Q: What does HSE06 give for H1 S2 Sm1 (P21/m) (remark: 4f levels left out)?
A: The calculated least direct gap is 2.99 eV.

Task: estimate the PBE result for KMoF5 (potassium molybdenum fluoride) (P4/mmm).
Answer: calculated least direct gap 0.61 eV

Task: estimate the HSE06 result for AgF2 (silver fluoride) (I4/mcm).
Answer: calculated least direct gap 1.08 eV
When AgF2 (alpha-AgF2, Pbca) is measured, the band gap is 2.2 eV (ceramic, spectroscopic ellipsometry).

Q: What does HSE06 give for B1 Be1 Na1 P2 (I-4m2)?
A: The calculated least direct gap is 1.06 eV.

Task: estimate the r2SCANh result for orthorhombic LuFeO3.
Answer: calculated least direct gap 3.11 eV and density 8.53 g/cm³
When LuFeO3 (Pnma) is measured, the optical gap is 2.06 eV (orthorhombic perovskite, powder, UV-visible absorbance) and the density is 8.46 g/cm³ (single crystal, X-ray density, X-ray diffraction).

Task: estimate the HSE06 result for SnSe (Cmc21).
Answer: calculated least direct gap 0.75 eV
Measurements on SnSe (Pnma) find a smallest direct gap of 1.3 eV.

Task: estimate the HSE06 result for Mo1 O6 Te1 Zn1 (P21212).
Answer: calculated least direct gap 4.25 eV

Task: estimate the HSE06 result for double perovskite NaBa2ReO6.
Answer: calculated least direct gap 3.35 eV

Task: estimate the PBE result for B1 Be4 N1 O4 (R3m).
Answer: calculated least direct gap 6.93 eV

Q: What does HSE06 give for O4 S1 Zn1 (F-43m)?
A: The calculated least direct gap is 6.50 eV.

Task: estimate the r2SCAN result for double perovskite Ba2InTaO6.
Answer: calculated least direct gap 4.85 eV

Q: What does r2SCAN+rVV10 give for Cs2Rh3Nb3Te12 (cesium rhodium niobium telluride) (P1)?
A: The calculated least direct gap is 0.64 eV.

Q: What does HSE06 give for PdPt2Cl6 (P21/c)?
A: The calculated least direct gap is 2.36 eV.

Q: What does HSE06 give for PbMg2Se3 (lead magnesium selenide) (P-3m1)?
A: The calculated least direct gap is 1.94 eV.

Task: estimate the r2SCAN result for Ba2MnFeO5 (Cc).
Answer: calculated least direct gap 1.43 eV

Task: estimate the HSE06 result for BiPaO4 (bismuth protactinium oxide) (I41/amd).
Answer: calculated least direct gap 3.70 eV

Q: What does PBE give for Cs4As2O7 (Cm)?
A: The calculated least direct gap is 3.26 eV.

Task: estimate the r2SCAN+U result for Li2MnF4 (lithium manganese fluoride) (Aea2).
Answer: calculated least direct gap 4.27 eV

Task: estimate the r2SCANh result for MgTiN2 (magnesium titanium nitride) (R-3m).
Answer: calculated least direct gap 2.40 eV, density 4.29 g/cm³ and energy above competing phases -134 meV/atom

Q: What does r2SCAN give for NaInAl2Se4 (sodium indium aluminum selenide) (I422)?
A: The calculated least direct gap is 2.05 eV.

Task: estimate the r2SCANh result for Ba2LaBiO6 (barium lanthanum bismuth oxide) (R-3).
Answer: calculated least direct gap 3.77 eV, density 7.05 g/cm³ and energy above competing phases -65 meV/atom
Experiment gives Ba2LaBiO6 (C2/m) a band gap of 1.6 eV (optical absorption).

Q: What does HSE06 give for Mg4 Si1 Te2 (P3m1)?
A: The calculated least direct gap is 2.02 eV.

Task: estimate the r2SCAN result for CrO (chromium oxide) (P42/mmc).
Answer: calculated least direct gap 1.04 eV

Task: estimate the HSE06 result for Br2 Li4 N1 Na1 (R-3m).
Answer: calculated least direct gap 2.51 eV

Task: estimate the HSE06 result for Li2O (lithium oxide) (P-62m).
Answer: calculated least direct gap 7.11 eV

Q: What does HSE06 give for B2 S2 Se1 (Cm)?
A: The calculated least direct gap is 3.20 eV.

Q: What does r2SCAN+rVV10 give for CaI2 (P-3m1)?
A: The calculated least direct gap is 4.67 eV.

Q: What does HSE06 give for SnBr2 (tin bromide) (Pnma)?
A: The calculated least direct gap is 3.57 eV.
Experimentally, it has a band gap of 3.5 eV (single crystal, 300 K, optical absorption).

Q: What does HSE06 give for O25 Pb7 Si6 Th3 (P3)?
A: The calculated least direct gap is 4.05 eV.

Q: What does HSE06 give for TlCl3 (thallium chloride) (C2/m)?
A: The calculated least direct gap is 3.40 eV.

Q: What does r2SCAN+U give for LiMg2FeO4 (lithium magnesium iron oxide) (I4/mmm)?
A: The calculated least direct gap is 2.78 eV.

Q: What does HSE06 give for KTaCl6 (potassium tantalum chloride) (F-43m)?
A: The calculated least direct gap is 3.89 eV.